[DFT-PBEsol] ZrTa5C6 in P-3m1, trigonal: mean density of states in a window of roughly ±0.4 eV centred on E_F = 0.305 states/eV per atom
[PBE+U] AuVO2 in Ama2, orthorhombic: maximum site-projected spin moment = 1.900 Bohr magnetons
[DFT-PBE] H-LaBO3 in P21/m, -1% uniaxial strain along [001]: cell length a = 4.199 Å, b = 5.130 Å, cell length c = 6.364 Å, density = 5.037 g/cm3, mean nearest-neighbor separation = 1.586 Å, shortest O–X distance (X in the first shell) = 1.381 Å; vs experiment: LaBO3 (P21/m): a = 6.348, b = 5.084, c = 4.186 Å (diffraction, on the paper's own axes); unstrained LaBO3 (high-temperature monoclinic, P21/m): density 5.06 g/cm³ (directly measured density)
[DFT-PBE] CoNi3Ge2Si2 in Pm, monoclinic: mean density of states in a window of roughly ±0.2 eV centred on E_F = 0.303 states/eV per atom
[PET-OMat-S (machine-learned potential)] InGa5P6 in Cm, monoclinic: formation energy from the elements = -0.37 eV/atom
[optB86b-vdW] TiOCl, two-dimensional (2D) nanosheet: mean density of states in a window of roughly ±0.2 eV centred on E_F = 0.496 states/eV per atom
[DFT-PBEsol] Na3Cl2Br in P-6m2, hexagonal, ε_biax = +3% in the (0001) plane, all other strains zero: lowest zone-center optical phonon frequency (negative if imaginary) = 49.99 1/cm, average high-frequency dielectric constant = 2.631
[PBE0@PBE] KLiTaNbS6 in R3: calculated energy gap = 1.95 eV
[DFT-PBEsol] CaF2 in Pmc2_1, orthorhombic: average volume per atom = 13.9 Å3/atom; vs experiment: CaF2 (Fm-3m): volume 13.59 Å³/atom (diffraction)
[DFT-PBE] PbGeSeS3 in P1: directionally averaged hole effective mass (harmonic mean) = 0.806 mₑ
[MEAM (force field)] MnCoNi6 in C2/m: modulus of rigidity (Hill average) = 81.41 GPa, polycrystalline Young's modulus (Hill) = 213.5 GPa, Poisson's ratio from the Hill-averaged bulk and shear moduli = 0.311, polycrystalline longitudinal elastic wave velocity v_l = 5.849 km s⁻¹, shear sound speed (polycrystalline) = 3.063 km s⁻¹, Debye temperature (elastic) = 456.6 K
[DFT-PBEsol] Pb3NP in Pm-3m, cubic (remark: doubtful: the cell is unstable against strain in DFT): elastic stiffness coefficient c11 = -9.22 GPa, elastic stiffness coefficient c12 = 95.84 GPa, elastic stiffness coefficient c44 = 7.06 GPa
[DFT-PBEsol] Ta3CN2 in Cm, monoclinic: mean density of states in a window of roughly ±0.4 eV centred on E_F = 0.232 states/eV per atom, energy relative to the Amm2 ordering = -0.112 meV atom⁻¹
[DFT-PBE] Zn2HfSnO6 in R3, rhombohedral: cell length a = 5.337 Å, cell length c = 14.37 Å, density = 7.360 g/cm3, mean nearest-neighbor separation = 2.017 Å, shortest Zn–X distance (X in the first shell) = 1.991 Å, maximum first-shell Zn–neighbour separation r_max = 2.017 Å
[PBE+D3] ordered Sn0.5Ge0.25Si0.25 in P-4m2, tetragonal (remark: doubtful): modulus of rigidity (Hill average) = 29.05 GPa, polycrystalline Young's modulus (Hill) = 73.44 GPa, elastic stiffness coefficient c11 = 95.63 GPa, elastic stiffness coefficient c12 = 20.89 GPa, elastic stiffness coefficient c13 = 38.61 GPa, elastic stiffness coefficient c33 = 79.82 GPa
[DFT (LDA)] AlOCl in P2/c, on the lattice of FeOCl: electron effective mass = 0.37 mₑ
[MACE-MPA-0 (machine-learned potential)] InGa in Pm-3m (remark: without LO-TO splitting): ω_max(Γ) = 100 1/cm
[PBE0@PBE] ZnSnO3 in R32, rhombohedral, pressurized to 15 GPa: calculated energy gap = 4.19 eV; vs experiment: ZnSnO3 (R-3) at ambient pressure: optical gap 3.7 eV (at an unstated temperature, by optical absorption)
[DFT-r2SCAN] CdGeAs2 in Amm2, orthorhombic (remark: doubtful: it includes the strain energy of another functional's geometry): formation energy from the elements = -0.04 eV/atom; vs experiment: CdGeAs2 (I-42d): formation enthalpy -64.8 kJ/mol, or -0.168 eV/atom
[HSE06@PBE] Al3PAs2 in Cmc2_1, orthorhombic: calculated E_g (direct) = 2.724 eV
[SevenNet-0+D3(BJ) (machine-learned potential)] LiAuTa2O6 in R3, rhombohedral: modulus of rigidity (Hill average) = 27.03 GPa, polycrystalline Young's modulus (Hill) = 75.22 GPa, elastic stiffness coefficient c11 = 171.9 GPa, elastic stiffness coefficient c12 = 80.68 GPa, elastic stiffness coefficient c13 = 83.71 GPa, elastic stiffness coefficient c33 = 205.2 GPa
[rigid-ion Morse (force field)] tetragonal perovskite BaTiO3, (100) biaxial strain, ε = +1.5% (remark: doubtful): strain energy = 3.575 meV atom⁻¹, mean in-plane stress σ_∥ (positive = tensile) = 2.920 GPa
[DFT-PBEsol] In2Ga5N7 in I-4m2, +0.8% biaxial strain in the (001) plane: relative change in the (001) interplanar spacing = -0.918 %
[PET-OMat-S (machine-learned potential)] In4Al2P3Sb3 in Cm, monoclinic, +3.6% strain along [100], no Poisson relaxation: strain energy = 9.212 meV atom⁻¹, axial stress under uniaxial loading (tensile positive) = 2.770 GPa